Computed values

formula  symmetry  case  experimental value  theory  result
YBe<sub>4</sub>Al<sub>8</sub>  I4/mmm, No. 139  -  -  DFT-r2SCAN  density 3.00 g/cm³; cohesive energy 3.73 eV/atom; states at Fermi level 0.379 per eV per atom
Pd<sub>3</sub>Sb  Cmcm, No. 63  -  -  DFT-r2SCAN  density 11.13 g/cm³; states at Fermi level 0.52 per eV per atom
Cs<sub>2</sub>AgNbTe<sub>4</sub>  Fddd, No. 70  -  -  r²SCAN+rVV10  lowest optical vibration at Γ 15 cm⁻¹; highest vibration at Γ, with the longitudinal shift 264 cm⁻¹
potassium sulfocyanate  Ima2, No. 46  -  KSCN (Pbcm): volume = 20.93 Å³/atom (diffraction)  DFT-r2SCAN  volume 21.9 Å³ per atom
RbCuPdSe<sub>5</sub>  P2<sub>1</sub>/m, No. 11  -  -  DFT-r2SCAN  formation energy -0.51 eV per atom
PtGeS  Pca2<sub>1</sub>, No. 29  -  -  G0W0 from r²SCAN  least direct gap by G0W0 from r2SCAN 2.01 eV; excess of the least direct gap over the band gap by G0W0 from r2SCAN 0.60 eV
NaInBr<sub>2</sub>  P4/mmm, No. 123  -  -  DFT-HSE06  calculated least direct gap 1.34 eV
ThPd<sub>2</sub>Ge<sub>2</sub>  I4/mmm, No. 139  -  -  r²SCAN with the coupling to phonons  Sommerfeld coefficient γ in r2SCAN 7.34 mJ/(mol K²)
NbRuSb half-Heusler  -  -  -  DFT-r2SCAN  magnetic moment 0.00 μB per atom
CaScS<sub>2</sub>  R-3m, No. 166  -  -  r²SCAN, from the optical spectrum  plasma energy of the free electrons 4.31 eV
Fe<sub>2</sub>IrGe  F-43m, No. 216  -  -  DFT-r2SCAN  magnetic moment 1.40 μB per atom
Na2AgSb  Cmcm  temperature: 300  -  Boltzmann equation in PET-MAD, on a structure that the potential relaxed and DFT didn't  share of the lattice thermal conductivity that is tunnelling between modes at 300 K by the Boltzmann equation in a learned potential 9 %; share of the heat-carrying phonons' scattering that is by four-phonon collisions at 300 K by the Boltzmann equation in a learned potential 12 %; free path beyond which half of the heat is carried at 300 K by the Boltzmann equation in a learned potential 17.2 nm
InGaS2  P63mc  -  -  r²SCAN+rVV10  hole mass in the heaviest direction 2.52 mₑ; holes' distance to the next band at their edge 1.03 eV; electrons' least distance to the next band, among the states near their edge 0.52 eV; holes' least distance to the next band, among the states near their edge 0.87 eV; limited density-of-states mass of the electrons 0.20 mₑ
Pd<sub>2</sub>AuIn  I4/mmm, No. 139  -  -  DFT-r2SCAN  density 13.07 g/cm³; energy above competing phases 11 meV/atom; cohesive energy 3.97 eV/atom; states at Fermi level 0.25 per eV per atom
PbPd(CO<sub>3</sub>)<sub>2</sub>  P-1, No. 2  -  -  DFT-r2SCAN  magnetic moment 0.00 μB per atom
B<sub>4</sub>N<sub>4</sub>H<sub>3</sub>F<sub>3</sub>  R3, No. 146  -  -  DFT-HSE06  calculated least direct gap 6.15 eV
AuGaCl<sub>4</sub>  Cmcm, No. 63  -  -  DFT-HSE06  calculated band gap 3.59 eV
Pd2AlSi  Fm-3m  -  -  anisotropic Eliashberg theory in PBEsol  superconducting temperature by anisotropic Eliashberg theory 3.4 K
strontium niobium oxynitride  I4cm, No. 108  -  -  DFT-r2SCAN  depth of the polar well 41.7 meV per atom; barrier to reversing the polarisation 41.7 meV per atom
BaAgSn<sub>3</sub>  I4mm, No. 107  -  -  PBEsol with the coupling to phonons  Sommerfeld coefficient γ 4.15 mJ/(mol K²)
Li<sub>5</sub>PaO<sub>5</sub>  C2/m, No. 12  -  -  DD-r²SCANH with spin-orbit coupling  excess of the least direct gap over the band gap by DD-r2SCANH 0.00 eV
MgNb<sub>2</sub>MoH<sub>4</sub>  P4/mmm, No. 123  -  -  isotropic Eliashberg theory in PBEsol  superconducting temperature by isotropic Eliashberg theory 1.4 K
CaZr<sub>3</sub>As<sub>4</sub>  Pm-3m, No. 221  -  -  DFT-r2SCAN  phonon-limited resistivity at 300 K along the best direction in r2SCAN 35.35 μΩ cm; ratio of the highest to the lowest resistivity by direction in r2SCAN 1; phonon-limited resistivity at 77 K by Ziman's formula in r2SCAN 6.28 μΩ cm; rise of the phonon-limited resistivity with temperature at 300 K in r2SCAN 0.35 % per K; Drude lifetime of the electrons at 300 K 6.5 fs; plasma energy in r2SCAN 4.62 eV
KIrSeS  P3m1, No. 156  -  -  DFT-r2SCAN  formation energy -0.81 eV per atom
NaCdIn<sub>2</sub>  Cmcm, No. 63  -  -  r²SCAN+rVV10  formation energy -0.17 eV per atom
Na<sub>4</sub>CaP<sub>2</sub>  R-3m, No. 166  -  -  r²SCAN+rVV10  formation energy -0.63 eV per atom
calcium dibromide  P-3m1, No. 164  -  -  DFT-HSE06  calculated least direct gap 5.84 eV
Ge2ICl7  Pm  -  -  rev-vdW-DF2  formation energy -0.93 eV per atom
AgGaGeSe4  I-4  -  -  r²SCAN+rVV10  magnetic moment 0.00 μB per atom
LiRaF<sub>3</sub>  P6<sub>3</sub>/mmc, No. 194  -  -  DFT-r2SCAN  static dielectric constant 13.0
La2ThO4Te  P4/mmm  -  -  DFT-r2SCAN  bulk modulus 98 GPa
CaCu<sub>4</sub>P<sub>2</sub>  R-3m, No. 166  -  -  r²SCAN+rVV10  formation energy -0.48 eV per atom